| compound | symmetry | case | functional | remark | calculated band gap [eV] | measured |
|---|---|---|---|---|---|---|
| In3As2Sb(110) surface | Cmc2_1, no. 36 | 13.0 Å thin film | mTASK | - | 1.42 | - |
| Cs2SrPb2Se4 | C2/m | (010) surface, 8.6 Å film | HSE03 | - | 2.33 | - |
| hexagonal LaH3O3 | P63/m | (0001) surface, 3.8 Å film | GW (G0W0 from PBEsol) | doubtful | 7.26 | - |
| ordered Ga0.25Al0.75As0.75Sb0.25(11-20) surface | P3m1, no. 156 | 8.2 Å thin film | LDA | - | 1.33 | - |
| Pt2ScLaGe2(11-20) surface | P-3m1, no. 164 | 8.7 Å thin film | BEEF-vdW | - | 0.00 | - |
| Ta10Nb | - | (001) film, about 7 Å thick ({510} on the underlying cubic axes), with Ti for the outermost Ta | HSE06 | - | 0.00 | - |
| RuNi2Ga3 | P4/mmm | (101) surface, 8.4 Å film | PBEsol | - | 0.00 | - |
| CuCoTi6(100) surface | I4/mmm, no. 139 | 4.2 Å thin film | N12 | - | 0.00 | - |
| HgK2Cl4(010) surface | C2/m, no. 12 | 10.4 Å thin film | HSE06 | - | 4.05 | - |
| GaAlCuAgSe4 | Pm, no. 6 | - | HSE06 | - | 1.15 | - |
| MoZr2Ge2(100) surface | P4/mbm, no. 127 | 13.6 Å thin film | HISS+SOC | - | 0.00 | - |
| Ag2Ca3Ba2(001) surface | C2/m, no. 12 | 8.8 Å thin film | r2SCAN | - | 0.00 | - |
| Cu2SrAsSb(100) surface | P4/nmm, no. 129 | 4.4 Å thin film | HSE06 | - | 0.00 | - |
| PtNa2S2 | Immm, no. 71 | - | HSE06 | - | 1.80 | - |
| Ag5Cu3 | I4mm | (100) surface, 9.9 Å film | HSE06 | - | 0.00 | - |
| laurionite-type SrHOI(010) surface | - | 4.2 Å thin film | PBEsol+D3(BJ) | - | 4.75 | - |
| PtNi3 | P6_3/mmc, no. 194 | - | HSE12s | doubtful: the cell isn't fully relaxed | 0.00 | - |
| In2Hf6S(111) surface | Fm-3m, no. 225 | 21.0 Å thin film | HISS | - | 0.00 | - |
| VB | Pnma, no. 62 | - | optB88-vdW | - | 0.00 | VB (Cmcm): band gap 0 eV (metallic, no gap) |
| La4AsTe3 | R-3m | (10-10) surface, 6.4 Å film | rev-vdW-DF2 | - | 0.00 | - |
| GeAs2 | Pbam | - | HSE06+D3(BJ) | - | 1.22 | band gap 1.06 eV |
| BiMgO3(11-20) surface | R-3, no. 148 | 8.4 Å thin film | LDA | - | 1.18 | - |
| TiSc4As5 | - | film, in (100) orientation,, approximately 8 Å thick, {310} in cubic notation, with hafnium replacing the outermost scandium | HSE12s | - | 0.00 | - |
| NiPtHf2Si2(11-20) surface | R3m, no. 160 | 4.2 Å thin film | HSE12s | - | 0.36 | - |
| SrCd2Ge2 | I4/mmm | - | HSE06 | - | 0.00 | - |
| AuPdCa2 | - | film, in (110) orientation,, thickness ≈ 10 Å, Sc substituted for the outermost Ca | HSE06 | - | 0.00 | - |
| V3Se | Pm-3n, no. 223 | - | HSE06 | - | 0.00 | - |
| PbFAt | P4/nmm | sheet, 2 layers | MGGAC | - | 2.37 | - |
| Nb5CrMn4 | P4/mmm | (110) surface, 8.6 Å film | HSEsol | - | 0.00 | - |
| RhCo2Fe5 | I4/mmm, no. 139 | - | HSE06 | - | 0.00 | - |
| MgPdF4 | Cmmm | - | PBEsol | - | 0.00 | - |
| MgCoB | P4/nmm | (101) surface, 11.9 Å film | HSE06 | - | 0.00 | - |